Q: What does r2SCAN give for In3ScAl2N6 in P31m (uniaxial strain ε = -2.4% along [11-20])?
A: The hole eff. mass (directional harmonic avg.) is 0.572 m_e, the E(ε) − E(0) is 4.486 meV atom⁻¹ and the applied uniaxial stress (σ > 0 for tension) is -4.352 GPa.

Q: What does PBE give for Pb2SbBr in P4/mmm?
A: The cell volume per atom is 33.8 Å^3/atom.

Task: estimate the PET-OMat-S (machine-learned potential) result for TaRuRhCo in Pmmm (uniaxial strain ε = +1.5% along [010]).
Answer: cell volume per atom 14.0 Å^3/atom

Task: estimate the PET-MAD-S 1.6 (machine-learned potential) result for In3AsSb2 in Imm2.
Answer: bulk modulus 47 GPa

Q: What does MACE-MPA-0 (machine-learned potential) give for Cr2AlTaSe6 in R3?
A: The minimum optical phonon frequency ω_min at the Γ point (imaginary modes negative) is 70.24 cm^-1.

Task: estimate the optB88-vdW result for scheelite-type NaO4I (+3% biaxial strain parallel to (001), zero out-of-plane strain).
Answer: theoretical VBM–CBM gap 1.39 eV

Q: What does HSE06@PBE give for ordered In0.5Ga0.5AlO3 in Cm (-3% equibiaxial strain in (010))?
A: The theoretical E_g^dir is 4.779 eV.

Q: What does HSE06 give for MnSnSe3 in R3 (uniaxial strain ε = -1% along [0001])?
A: The theoretical VBM–CBM gap is 0.00 eV.

Task: estimate the PBE result for cubic lead titanium oxide.
Answer: cell volume per atom 12.5 Å^3/atom
As measured, PbTiO3 (P4mm) has a volume of 12.68 Å³/atom (298 K, diffraction).

Q: What does PBEsol give for Ca2In3As3 in P4mm?
A: The minimum optical phonon frequency ω_min at the Γ point (imaginary modes negative) is 46.40 cm^-1.

Q: What does rSCAN give for Sr2ZrRuO6 in P4/mmm (remark: not the ground state)?
A: The DOS within ~0.2 eV of E_F is 0.200 states/eV per atom, the spin polarization near the Fermi level is -90.10 % and the maximum local spin moment is 1.470 Bohr magnetons.

Task: estimate the PBEsol result for YSc2N3 in P-3m1 (remark: without LO-TO splitting).
Answer: maximum zone-center phonon frequency (no LO-TO splitting) 616 cm^-1